DFT results

When Au1 In2 (Fm-3m) is measured, the density is 10.3 g/cm³. According to GGA-PBEsol, trigonal Au1 In2 (P-3m1) has a lattice parameter a of 3.519 Å, a unit-cell edge length c of 6.318 Å, a density of 10.45 g/cm^3 and an average nearest-neighbour interatomic distance of 2.813 Å. At the r²SCAN level, rhombohedral Ga1 In1 O6 Y2 (R3) shows a lattice parameter a of 5.515 Å, a unit-cell edge length c of 14.62 Å, a density of 5.929 g/cm^3, an average nearest-neighbour interatomic distance of 2.080 Å, a shortest O–neighbor distance in the first coordination shell of 2.005 Å and a longest center-to-vertex distance in the O coordination polyhedron of 2.375 Å. According to GGA-PBEsol, monoclinic Ge4 Ni2 Pd1 Pt1 (Pm) (under uniaxial strain of -2.25% in the [010] direction) has a lattice parameter a of 5.527 Å, a lattice parameter b of 3.474 Å, a unit-cell edge length c of 6.055 Å, a density of 10.13 g/cm^3, an average nearest-neighbour interatomic distance of 2.387 Å and a shortest Pt–neighbor distance in the first coordination shell of 2.491 Å. In experiments on Li3FeN2 (Ibam), a = 4.872, b = 9.677, c = 4.792 Å (powder, X-ray diffraction, on the paper's own axes). At the GGA-PBEsol level, orthorhombic lithium iron nitride (Ibam) (pressure: 8 GPa) shows a lattice parameter a of 4.641 Å, a lattice parameter b of 9.175 Å, a unit-cell edge length c of 4.541 Å, a density of 3.595 g/cm^3, an average nearest-neighbour interatomic distance of 1.944 Å and a shortest N–neighbor distance in the first coordination shell of 1.868 Å. According to GGA-PBE, orthorhombic Ge2 O8 Si1 W1 (Immm) (-1.2% (001) biaxial strain) has a lattice parameter a of 5.895 Å, a lattice parameter b of 6.202 Å, a unit-cell edge length c of 6.392 Å, a density of 6.894 g/cm^3, an average nearest-neighbour interatomic distance of 1.864 Å and a shortest O–neighbor distance in the first coordination shell of 1.774 Å. At the rev-vdW-DF2 level, monoclinic Pd1 Se4 Zr1 (P2/m) (under uniaxial strain of +1.2% in the [001] direction) shows a lattice parameter a of 5.845 Å, a lattice parameter b of 3.766 Å, a unit-cell edge length c of 6.190 Å, a density of 6.261 g/cm^3, an average nearest-neighbour interatomic distance of 2.600 Å and a shortest Se–neighbor distance in the first coordination shell of 2.556 Å. In the lab, Li (Im-3m) shows a = 3.46 Å and a density of 0.5334 g/cm³ (293 K). At the GGA-PBEsol level, cubic lithium metal (Im-3m) shows a lattice parameter a of 3.426 Å, a density of 0.573 g/cm^3 and an average nearest-neighbour interatomic distance of 2.967 Å. According to DFT-LDA, orthorhombic Ca3 O6 S1 (Cmcm) (pressure: 2 GPa) has a lattice parameter a of 10.16 Å, a lattice parameter b of 10.54 Å, a unit-cell edge length c of 5.511 Å, a density of 2.796 g/cm^3, an average nearest-neighbour interatomic distance of 1.789 Å and a first-shell ⟨d⟩ at the Ca site of 2.203 Å. According to r²SCAN, SnSi3C2Ge2 (Pm) has a lattice parameter a of 5.099 Å, a lattice parameter b of 3.594 Å, a unit-cell edge length c of 7.249 Å, a density of 4.654 g/cm^3, an average nearest-neighbour interatomic distance of 2.044 Å and an angle β between the conventional lattice vectors a and c of 90.75 deg. When BaWO4 (scheelite, I41/a) at ambient pressure is measured, a = 5.614, c = 12.715 Å (303 K, X-ray powder diffraction). When BaWO4 (tetragonal, I41/a) at ambient pressure is measured, the density is 6.4 g/cm³. According to r²SCAN, tetragonal barium tungstate (I4<sub>1</sub>/a) (pressure: 6 GPa) has a lattice parameter a of 5.531 Å, a unit-cell edge length c of 12.19 Å, a density of 6.858 g/cm^3, an average nearest-neighbour interatomic distance of 1.924 Å and an average distance from the Ba site to its 8 nearest neighbors of 2.678 Å. According to r²SCAN, Pb3HfTi2O9 (Cmmm) (at 8 GPa) has a lattice parameter a of 5.579 Å, a lattice parameter b of 16.73 Å, a unit-cell edge length c of 3.968 Å, a density of 9.327 g/cm^3, an average nearest-neighbour interatomic distance of 2.081 Å and a shortest O–neighbor distance in the first coordination shell of 1.900 Å. According to GGA-PBE, rhombohedral Al1 As1 Ga1 N1 (R3m) (under uniaxial strain of -0.5% in the [0001] direction) has a lattice parameter a of 3.553 Å, a unit-cell edge length c of 18.16 Å, a density of 4.658 g/cm^3, an average nearest-neighbour interatomic distance of 2.108 Å, a shortest Ga–neighbor distance in the first coordination shell of 1.992 Å and a longest center-to-vertex distance in the Ga coordination polyhedron of 1.992 Å. When Ge2 Hg3 K2 S8 (C2) is measured, a = 9.595, b = 8.361, c = 9.664 Å (single crystal, 293 K, single-crystal X-ray diffraction, on the paper's own axes). When unstrained Ge2 Hg3 K2 S8 (orthorhombic, Aea2) is measured, the density is 4.674 g/cm³ (calculated from X-ray cell). According to GGA-PBEsol, monoclinic Ge2 Hg3 K2 S8 (C2) (under uniaxial strain of +3% in the [100] direction) has a lattice parameter a of 9.905 Å, a lattice parameter b of 8.195 Å, a unit-cell edge length c of 9.630 Å, a density of 4.610 g/cm^3, an average nearest-neighbour interatomic distance of 2.388 Å and a shortest S–neighbor distance in the first coordination shell of 2.178 Å. At the GGA-PBE level, tetragonal Al2 C2 Ca3 Hf3 (P-4m2) (under uniaxial strain of +1% in the [110] direction) shows a lattice parameter a of 4.676 Å, a unit-cell edge length c of 9.460 Å, a density of 5.891 g/cm^3, an average nearest-neighbour interatomic distance of 2.498 Å, a shortest C–neighbor distance in the first coordination shell of 2.176 Å and a longest center-to-vertex distance in the C coordination polyhedron of 2.554 Å. According to r²SCAN, monoclinic Cd1 Mn1 Se2 (Pm) (+2% (100) biaxial strain) has a lattice parameter a of 7.215 Å, a lattice parameter b of 4.344 Å, a unit-cell edge length c of 7.491 Å, a density of 4.896 g/cm^3, an average nearest-neighbour interatomic distance of 2.580 Å and a shortest Cd–neighbor distance in the first coordination shell of 2.646 Å. At the GGA-PBE level, monoclinic Co4 Ir1 Mg7 (Cm) shows a lattice parameter a of 10.48 Å, a lattice parameter b of 8.335 Å, a unit-cell edge length c of 6.516 Å and an angle β between the conventional lattice vectors a and c of 127.5 deg. According to GGA-PBEsol, cubic O3 Sn1 Zr1 (Pm-3m) (pressure: 5 GPa) has a lattice parameter a of 4.083 Å, a density of 6.293 g/cm^3, an average nearest-neighbour interatomic distance of 2.211 Å and an average distance from the Sn site to its 12 nearest neighbors of 2.887 Å. In experiments on unstrained Bi4 Ge1 Te7 (P-3m1), a = 4.356, c = 23.928 Å (powder X-ray diffraction). In experiments on unstrained Bi4 Ge1 Te7 (hexagonal, P-3m1), the density is 7.61 g/cm³. According to rVV10, trigonal Bi4 Ge1 Te7 (P-3m1) (under uniaxial strain of -0.75% in the [1-100] direction) has a lattice parameter a of 4.436 Å, a density of 7.188 g/cm^3, an average nearest-neighbour interatomic distance of 3.115 Å, a shortest Te–neighbor distance in the first coordination shell of 3.068 Å, a longest center-to-vertex distance in the Te coordination polyhedron of 3.324 Å and a mean ε<sub>trans</sub> of 0.232 %. In the lab, unstrained TiH2 (face-centred tetragonal, I4/mmm) shows a density of 3.91 g/cm³. In the lab, unstrained TiH2 (ε, face-centred tetragonal, I4/mmm) shows a = 4.44 Å (face-centred tetragonal cell, cathodically formed hydride layer). At the GGA-PBEsol level, ε-titanium dihydride (I4/mmm) (-0.5% (110) biaxial strain) shows a lattice parameter a of 3.181 Å, a unit-cell edge length c of 4.115 Å, a density of 3.979 g/cm^3, an average nearest-neighbour interatomic distance of 1.894 Å, a shortest H–neighbor distance in the first coordination shell of 1.894 Å and a longest center-to-vertex distance in the H coordination polyhedron of 2.263 Å. According to GGA-PBEsol, orthorhombic Ge1 Si1 V1 Zr1 (Pmm2) (pressure: 5 GPa) has a lattice parameter a of 3.587 Å, a lattice parameter b of 7.244 Å, a unit-cell edge length c of 4.764 Å, a density of 6.516 g/cm^3, an average nearest-neighbour interatomic distance of 2.538 Å and a shortest Ge–neighbor distance in the first coordination shell of 2.489 Å. Measurements on unstrained Fe2O3 (hematite, R-3c) find a = 5.03, c = 13.76 Å (powder, natural mineral in iron ore, XRD Rietveld refinement). Measurements on unstrained Fe2O3 (hexagonal, R-3c) find a density of 5.24 g/cm³. According to r²SCAN, alpha-Fe2O3 (R-3c) (+4.5% biaxial strain in the (0001) plane) has a lattice parameter a of 5.268 Å, a unit-cell edge length c of 13.17 Å, a density of 5.026 g/cm^3, an average nearest-neighbour interatomic distance of 1.962 Å, a shortest O–neighbor distance in the first coordination shell of 1.962 Å and a longest center-to-vertex distance in the O coordination polyhedron of 1.962 Å. According to GGA-PBEsol, orthorhombic O10 Ti5 V1 (Amm2) has a lattice parameter a of 9.834 Å, a lattice parameter b of 3.783 Å, a unit-cell edge length c of 9.707 Å, a density of 4.141 g/cm^3, an average nearest-neighbour interatomic distance of 1.915 Å and a shortest V–neighbor distance in the first coordination shell of 1.919 Å. At the GGA-PBE level, tetragonal Al1 Fe1 La2 O6 (P4/mmm) (pressure: 12 GPa) shows a lattice parameter a of 3.760 Å, a unit-cell edge length c of 7.574 Å, a density of 7.082 g/cm^3 and an average nearest-neighbour interatomic distance of 2.031 Å. At the GGA-PBE level, In2Ga4PAs5 (Pm) (+1.6% biaxial strain in the (001) plane) shows a lattice parameter a of 7.298 Å, a lattice parameter b of 4.209 Å, a unit-cell edge length c of 10.05 Å, a density of 4.917 g/cm^3, an average nearest-neighbour interatomic distance of 2.495 Å and a shortest As–neighbor distance in the first coordination shell of 2.476 Å.